Cr3NAs (I4/mcm): theory against experiment

### Lattice constant c
| source | value | notes |
|---|---|---|
| measured | 8.066 Å | tetragonal antiperovskite |
| r2SCAN meta-GGA | 8.107 Å | calculated |

### Volume
| source | value | notes |
|---|---|---|
| measured | 11.59 Å³/atom | diffraction |
| r2SCAN+rVV10 | 11.3 Å³/atom | calculated |
| PET-OMat-S (machine-learned potential) | 11.26 Å³/atom | calculated |
| GGA-PBE | 11.45 Å³/atom | calculated |
| r2SCAN meta-GGA | 11.9 Å³/atom | calculated |
| SevenNet-0 (machine-learned potential) | 11.24 Å³/atom | calculated |

### Lattice constant a
| source | value | notes |
|---|---|---|
| measured | 5.36 Å | tetragonal antiperovskite |
| r2SCAN meta-GGA | 5.309 Å | calculated |